compound & space group & system & functional & remark & result & experiment \\
\hline
MnTiSr2O6 & P4/mmm, No. 123 & +2.4% [110] uniaxial strain, lateral dimensions fixed & PET-OMat-S (machine-learned potential) & not the ground state & strain energy 5.725 meV per atom; σ_uniaxial (tensile > 0) 6.175 GPa & - \\
GeSiO4 & P2_1, No. 4 & uniaxial [001] strain of -0.8% & mBJ & - & hole conductivity effective mass (directional harmonic mean) 3.711 m_e & - \\
AlGaAsSb & P3m1, No. 156 & under biaxial strain of +1.6% in the (0001) plane, other dimensions fixed & GGA-PBE & without LO-TO splitting & top zone-centre optical mode 298 1/cm & - \\
TiHfPb2O6 & Pmm2, No. 25 & -0.5% (001) biaxial strain & GGA-PBEsol & - & lattice constant a 3.993 Å; unit cell dimension b 7.891 Å; unit cell dimension c 4.244 Å; density 9.149 g/cm3; average nearest-neighbor distance 2.033 Å; minimum first-shell distance around O 1.761 Å & - \\
ZnCdSe2 & P-4m2, No. 115 & - & PBE+D3 & - & formation energy from the elements -0.59 eV per atom & - \\
Zr2GeSiO8 & Cmm2 & - & RPBE & doubtful: it includes the strain energy of another functional's geometry & formation energy from the elements -2.45 eV per atom & - \\
HfGeO4 & P-421m & on the lattice of HfTiO4 & GGA-PBEsol & without LO-TO splitting & top zone-centre optical mode 762 1/cm & - \\
B2 AgMg & Pm-3m & - & PET-OMat-S (machine-learned potential) & - & atomic volume 18.5 Å³/atom & volume 18.16 Å³/atom (diffraction) \\